Compound & Space group & Case & Theory & Remark & Result & experiment \\
\hline
Br$_{5}$MoNa$_{2}$O & I4mm, No. 107 & - & mBEEF & not the ground state; doubtful: it relaxed to a cell whose proportions differ from the given one's by over 8% & volume per atom 33.3 Å³ per atom & - \\
Ba2CaS3 & Immm & - & HSE06 & doubtful & effective mass of electrons 0.42 m₀ & - \\
MgPb$_{2}$Se$_{4}$Sn & C2/m, No. 12 & P = 1 GPa & PET-OMat-S (machine-learned potential) & - & softest optical mode frequency at q = 0 (negative if unstable) 45.69 cm-1 & - \\
AuFe$_{2}$Zn & P4/mmm, No. 123 & - & HSE06 & - & stiffness matrix element C13 83.02 GPa; stiffness matrix element C33 182.4 GPa; stiffness matrix element C44 65.75 GPa; maximum site-projected spin moment 3.303 Bohr magnetons; ν (Hill average) 0.307; aggregate compressional wave velocity V$_{P}$ 4.328 km s⁻¹ & - \\
calcium chloride & Pbcn, No. 60 & - & PBEsol & - & volume per atom 27.0 Å³ per atom & CaCl2 (Pnnm): volume 28.09 Å³/atom (diffraction) \\
IrV$_{4}$ & C2/m, No. 12 & - & MACE-MPA-0 (machine-learned potential) & without LO-TO splitting & top zone-centre optical mode 266 cm-1 & - \\
ScRhNi2 & P4/mmm & in the ScRhPt2 lattice & r2SCAN & - & softest optical mode frequency at q = 0 (negative if unstable) 97.38 cm-1 & - \\
AsPTa$_{2}$ & Pmc2$_{1}$, No. 26 & - & r2SCAN & - & D$_{calc}$ 11.43 g/cm3; average nearest-neighbor distance 2.523 Å; lattice parameter along the a axis 3.449 Å; cell parameter along the b axis 6.425 Å; unit-cell parameter c 6.136 Å; average Ta-site bond length (6 nearest neighbors) 2.624 Å & - \\